First-principles data

Q: What does DFT-r2SCAN give for a neutral O vacancy (site 2 of 4) in Zr2GeSiO8 (Cmm2) (24-atom cell, from the pure elements) (remark: doubtful: it includes the strain energy of another functional's geometry)?
A: The E_form is 4.09 eV.

Task: estimate the DFT-PBEsol result for the Mn3Sn(0001) surface (P6_3/mmc, #194) (8.5 Å film).
Answer: net spin moment 1.62 μ_B/atom

Q: What does DFT-PBEsol give for the ordered Ta0.2Nb0.8Ru(100) surface (C2/m, #12) (13.2 Å film)?
A: The work function is 4.04 eV.

Q: What does PET-OMat-S+D3(BJ) (machine-learned potential) give for ordered Al0.75Ga0.25Te0.25Se0.375S0.375 (P3m1, #156)?
A: The shear modulus (VRH average) is 19.04 GPa, the modulus of elasticity (Hill average) is 47.31 GPa, the stiffness matrix element C11 is 91.24 GPa, the stiffness matrix element C12 is 21.11 GPa, the stiffness matrix element C13 is 10.36 GPa and the stiffness matrix element C33 is 37.67 GPa.

Q: What does revPBE give for the Ge2Si(100) surface (I-4m2, #119) (8.0 Å film, hydrogen-capped)?
A: The IP is 4.51 eV.

Task: estimate the DFT-PBEsol result for ThCr2Si2-type LaCo2P2 (I4/mmm).
Answer: theoretical E_gap 0.00 eV
Measurements on it find a band gap of 0 eV (a metal, no gap).

Q: What does BLYP give for the (100) surface of TiO2(B) (C2/m) (17.5 Å film)?
A: The electron affinity (EA) is 4.31 eV.
In the lab, TiO2 (rutile, P42/mnm) shows an electron affinity of 4 eV (single crystal, vacuum-reduced n-type, derived using Au work function 4.9 eV, Au Schottky barrier height).

Q: What does DFT-PBE give for NaTaO3 (sodium metatantalate) (R3c, #161)?
A: The volume per atom is 12.2 Å3/atom.
In the lab, NaTaO3 (Pnma) shows a volume of 12.54 Å³/atom (diffraction).

Q: What does vdW-DF2 give for a neutral vacant gold site (next to 2 Ag, 6 Au and 3 In) in AgAu3In (P3m1, #156) (30-atom cell) (remark: doubtful)?
A: The density of states within about 0.4 eV of the Fermi energy is 0.288 states/eV per atom.

Q: What does MACE-MPA-0 (machine-learned potential) give for Zr2TiN3 (Immm)?
A: The formation energy from the elements is -1.70 eV per atom.

Q: What does PET-OMAD-S (machine-learned potential) give for In2N5Sc2Y (Immm, #71)?
A: The volume per atom is 12.4 Å3/atom.

Q: What does DFT-PBEsol give for BaZnF4 (barium zinc fluoride) (Cmc2_1, #36)?
A: The volume per atom is 14.7 Å3/atom.
As measured, BaZnF4 (Cmc21) has a volume of 14.85 Å³/atom (295 K, diffraction).

Task: estimate the DFT (LDA) result for the Mo6Ti(100) surface (C2/m, #12) (8.9 Å film).
Answer: work function 4.34 eV

Task: estimate the DFT-PBE result for C substituting for N (next to 3 Si) in Ge3Si3N8 (P-6) (6.25% C).
Answer: length of lattice vector a 7.956 Å, lattice parameter c 3.013 Å, ⟨d⟩ from the doped site to its 3 NNs 1.834 Å and atomic volume change ΔΩ/Ω0 1.531 %

Task: estimate the MACE-MPA-0 (machine-learned potential) result for the ordered W0.5Mo0.5C(10-10) surface (P-3m1, #164) (10.1 Å film).
Answer: surface energy γ 2.79 J/m2

Task: estimate the DFT-PBE result for ordered Mg0.5Zn0.5Ge0.5Si0.5O3 (R3, #146).
Answer: effective mass of electrons 0.32 m_e

Task: estimate the DFT-HSE06 result for V substituting for Cd in MgCdTe2 (R3m) (under +0.75% of biaxial strain in the (0001) plane ({111} on the underlying cubic axes), 25% V).
Answer: theoretical E_LUMO − E_HOMO 0.000 eV, net spin magnetization integrated over the cell 3 μ_B and maximum site-projected spin moment 2.668 μ_B

Task: estimate the WC result for the CrP2V(010) surface (Imm2, #44) (7.9 Å film) (remark: doubtful).
Answer: work function 4.80 eV

Q: What does DFT-PBEsol give for the AgBiO2(010) surface (C2/m, #12) (3.5 Å film)?
A: The IP is 4.98 eV.

Task: estimate the optB88-vdW result for a 2D sheet of TiS2 (titanium disulphide) (P-3m1, #164) (1 layer) (remark: doubtful: the gap is so narrow that the bands may be crossed or inverted).
Answer: theoretical minimum vertical band gap 0.424 eV

Task: estimate the DFT-PBEsol result for titanium replacing indium in alpha-copper indium selenide (1 in 8).
Answer: net spin magnetization integrated over the cell 0.926 μ_B and maximum site-projected spin moment 0.627 μ_B

Task: estimate the SevenNet-0 (machine-learned potential) result for the (11-20) surface of NiCu3 (R-3m) (6.2 Å film).
Answer: surface energy γ 1.62 J/m2

Q: What does DFT-PBE give for BaNi2P2 (I4/mmm, #139)?
A: The density of states within about 0.2 eV of the Fermi energy is 0.732 states/eV per atom.

Task: estimate the DFT-PBEsol result for ceria (CeO2) (Fm-3m).
Answer: volume per atom 13.1 Å3/atom
In the lab, CeO2 (Fm-3m) shows a volume of 13.18 Å³/atom (298 K, diffraction).